Simulation summary

SCAN+rVV10 gives a neutral Cu-on-Au antisite (next to 2 Cu and 6 Sn) in Au$_2$CuSn$_3$ in No. 149 (36 atoms per supercell) an average DOS within approximately ±0.4 eV of the Fermi level of 0.359 states/eV per atom. vdW-DF2 gives a neutral Ba interstitial in Ba2Au in I4/mmm (27-atom cell) an average DOS within approximately ±0.4 eV of the Fermi level of 0.982 states/eV per atom. PBEsol+SOC gives UAsTe in No. 129 an average DOS within approximately ±0.4 eV of the Fermi level of 1.865 states/eV per atom, a highest spin magnetic moment among all atomic sites of 1.715 μB and a largest magnitude of the atomic orbital moment μ$_L$ of 2.667 μB. When UAsTe (I4/mmm) is measured, the ordered moment is 1.59 μB (for U, 4.2 K, neutron powder diffraction). PBEsol predicts that Ge replacing Si (next to 6 Fe, 1 Mn and 6 Si) in MnFe$_3$Si$_4$ in No. 146 (on 1 of 16 sublattice sites) has an average DOS within approximately ±0.4 eV of the Fermi level of 0.874 states/eV per atom, a spin polarization around the Fermi energy of -7.99 %, a net spin magnetisation per cell of 3.548 μB and a highest spin magnetic moment among all atomic sites of 0.531 μB.